With r2SCAN+U, we obtain for CrGaMgO4 in P4122 a compression modulus of 199 GPa. With r2SCAN meta-GGA, we obtain for diiron arsenide in P4/nmm a compression modulus of 107 GPa. In the lab, it shows a bulk modulus of 168.6 GPa (high-pressure synchrotron X-ray diffraction).